Computed values

crystal & method & resistivity at 300 K [μΩ cm] & experimental value \\
\hline
rutile-type rhodium(IV) oxide & DFT (PBEsol) & 10.4 & RhO2 (P42/mnm): resistivity 80 μΩ cm (film, 295 K) \\